[r²SCAN] hexagonal MnIn₂GaO₆ (P-6m2, hexagonal): density = 6.49 g/cm³, energy above competing phases = 4 meV/atom, cohesive energy = 4.76 eV/atom
[r²SCAN] Th4C3 (Pm-3m): net magnetic moment = 0.00 μB per atom
[r²SCAN+U+rVV10] SrMn2O4 (I41/a): formation energy = -2.40 eV per atom
[r²SCAN] rhombohedral MgMn₂MoO₆ (R3, rhombohedral): net magnetic moment = 0.00 μB per atom
[HSE06] monoclinic OsAsTe (P2₁, monoclinic): computed band gap = 1.69 eV
[r²SCAN+U] RbCrHfF7 (Cmc21): formation energy = -3.51 eV per atom
[GGA-PBE] cubic Fe₂CoPd (Fm-3m, cubic): density = 8.89 g/cm³, energy above competing phases = 167 meV/atom, cohesive energy = 4.55 eV/atom, states at Fermi level = 1.64 per eV per atom
[GGA-PBE] monoclinic Mn₇B₈ (Cm, monoclinic): density = 6.15 g/cm³, energy above competing phases = 106 meV/atom, cohesive energy = 5.51 eV/atom, states at Fermi level = 0.60 per eV per atom
[r²SCAN] cubic LiMgAgSn (F-43m, cubic): formation energy = -0.25 eV per atom
[PBEsol+DMFT at 600 K] SrMnHf2O6 (Cmcm), double counting: following, kelvin: 600: magnetic ions' share of the states at the poorer edge of the gap by DMFT, taken as 0 if there is no gap or a wide band sets it = 1 %, mean lasting moment of the Mn atoms by DMFT = 4.9 μB
[r²SCAN] cubic LuAuGe (F-43m, cubic), no spin: volume = 21.8 Å³ per atom [measured: LuAuGe (P63mc): volume 19.68 Å³/atom (diffraction)]
[r²SCAN+rVV10] orthorhombic Ba₃Ge₄C₂ (Ibam, orthorhombic): shear modulus = 18 GPa, Young's modulus = 46 GPa
[r²SCAN+rVV10] orthorhombic PH₂Cl (Pnma, orthorhombic): net magnetic moment = 0.00 μB per atom
[r²SCAN] orthorhombic Tm₂AuSi₃ (Imm2, orthorhombic) (remark: 4f moments left out): net magnetic moment = 0.00 μB per atom
[r²SCAN+rVV10] orthorhombic VIBr₂ (Cmcm, orthorhombic): computed least direct gap = 0.20 eV
[r²SCAN] hexagonal ZrBeB (P6₃/mmc, hexagonal): density = 5.24 g/cm³, energy above competing phases = 20 meV/atom, cohesive energy = 5.86 eV/atom, states at Fermi level = 0.36 per eV per atom
[r²SCAN+U] monoclinic Co₃TiO₅ (C2, monoclinic): formation energy = -1.83 eV per atom
[HSE06] orthorhombic BiTeBr (Pnma, orthorhombic): computed band gap = 1.81 eV [measured: BiTeBr (CdI2 type): band gap 0.6 eV (approximate)]
[r²SCAN] cubic NbRhSn (F-43m, cubic): density = 8.91 g/cm³, energy above competing phases = -171 meV/atom, cohesive energy = 5.62 eV/atom [measured: density 9.06 g/cm³ (AgAsMg type, powder, X-ray density)]
[r²SCAN+rVV10] Ni5Zr3Te6 (P1): net magnetic moment = 0.00 μB per atom
[r²SCAN+U] MgAlCrO4 (P4122): density = 4.01 g/cm³, energy above competing phases = -3 meV/atom
[r²SCAN] hexagonal Cs₂CaYI₆ (P-6m2, hexagonal): volume = 45.8 Å³ per atom
[spin-polarised G₀W₀@r²SCAN] alpha-CrO(OH) (R3m, rhombohedral): margin from the conduction edge up to the lowest empty d level by G0W0 from r2SCAN = 0.00 eV
[r²SCAN] cubic LaPt₃ (Pm-3m, cubic): density = 16.07 g/cm³, cohesive energy = 6.13 eV/atom, states at Fermi level = 0.58 per eV per atom
[r²SCAN+rVV10] monoclinic Fr₂CuTaS₄ (C2, monoclinic): formation energy = -1.28 eV per atom
[GGA-PBE] 3R-LaCuO₂: formation energy = -2.31 eV per atom
[r²SCAN+rVV10] triclinic LuWO₄Cl (P-1, triclinic): bulk modulus = 68 GPa
[r²SCAN] monoclinic Ca₂AgBiS₄ (P2₁/m, monoclinic): volume = 22.8 Å³ per atom
[r²SCAN] tetragonal OsHg (P4/mmm, tetragonal): net magnetic moment = 0.86 μB per atom
[HSE06] orthorhombic SrF₂: net magnetic moment = 0.00 μB per atom
[r²SCAN] monoclinic Zr₃Be₅Zn (Cm, monoclinic): computed band gap = 0.00 eV
[r²SCAN] tetragonal Lu₅IrPb₄ (P4/mcc, tetragonal): volume = 26.5 Å³ per atom